Compound & Symmetry & System & Theory & Remark & Calculated smallest direct gap [eV] & observed \\
\hline
Y2GeSiO7 & Cm & -1.5% biaxial strain in the (010) plane & PBE & - & 4.454 & - \\
orthorhombic Hf₃N₂O₃ & No. 63 & uniaxially strained by +2.25% along [001] & rev-vdW-DF2 & - & 3.504 & - \\
2H-WSe₂ & - & +1% (0001) biaxial strain & optB88-vdW & - & 1.335 & WSe2 (P63/mmc): smallest direct gap 1.69 eV (as the energy of the A exciton, extrapolated to 0 K, by reflectance contrast spectroscopy, on a flake 20 nm thick) \\
tetragonal BaBiO₂Br & No. 107 & uniaxially strained by +2% along [110] & WC & - & 2.161 & - \\
W2MoO9 & Cmmm & +3.6% biaxial strain in the (001) plane & HSE06@PBE & - & 2.302 & - \\
monoclinic InAl₃P₂As₂ & No. 6 & - & GW (G0W0@PBE) & - & 1.722 & - \\
tetragonal HfZrTiGeO₈ & No. 82 & uniaxially strained by +1.5% along [001] & PBEsol & - & 3.485 & - \\
Ga7P2As5 & R3m & - & HSE06 & - & 1.646 & - \\
W₃S₅Te & - & two-dimensional (2D) nanosheet & HSE06 & - & 2.331 & - \\
trigonal LuAgZnP₂ & No. 156 & uniaxially strained by +2% along [0001] & GW (G0W0@PBE) & doubtful & 1.056 & - \\
monoclinic BaCaMg₄As₄ & No. 10 & -2.4% biaxial (001) strain at constant perpendicular cell length & PBE & - & 1.152 & - \\
tetragonal HfTi₃O₈ & No. 111 & lattice fixed to that of HfZr₃O₈ & HSE06 & - & 3.566 & - \\
pyrargyrite Ag3SbS3 & R3c & - & HSE06@PBE & - & 1.846 & - \\
In3GaP2As2 & Amm2 & at 0.5 GPa & HSE06@PBE & - & 0.839 & - \\
trigonal CsAu₃Se₂ & No. 164 & - & WC & - & 1.841 & - \\
rhombohedral BaPb₃S₂Se₂ & No. 166 & lattice fixed to that of SrPb₃S₂Se₂ & PBE+SOC & - & 0.421 & - \\
trigonal ZnGeN₂ & No. 156 & +1.6% (101̄0) biaxial strain & PBE & doubtful: the gap is so narrow that the bands may be crossed or inverted & 0.030 & ZnGeN2 (Pna21): band gap 3.4 eV (vapor-liquid-solid grown, photoluminescence) \\
orthorhombic CsPbBr₃ & No. 38 & uniaxially strained by -1.2% along [010] & HSE06@PBE & - & 2.278 & - \\
tetragonal SrAl₂HfO₆ & No. 123 & under an applied pressure of 2 GPa & HSE06 & - & 4.353 & - \\
wurtzite MgO & - & uniaxially strained by -2.4% along [11̄00] & GW (G0W0@LDA) & - & 6.074 & unstrained MgO (rock-salt, Fm-3m): band gap 7.8 eV (approximate) \\
rhombohedral Ba₂BiTaO₆ & - & +3% (101̄0) biaxial strain & PBE0@PBE & - & 4.169 & Ba2BiTaO6 (R-3): band gap 3.2 eV (film, 40 nm, optical absorption) \\
rhombohedral Sc₃AlO₆ & No. 146 & - & HSE06 & - & 6.336 & - \\
cubic HfO₂ & - & - & RPBE & - & 3.870 & HfO2 (phase not stated): smallest direct gap 5.9 eV \\
cubic LaAlO3 & Pm-3m & -2.4% biaxial strain in the (111) plane & GW (G0W0@PBE) & - & 4.857 & unstrained LaAlO3 (perovskite, R-3c): band gap 5.6 eV \\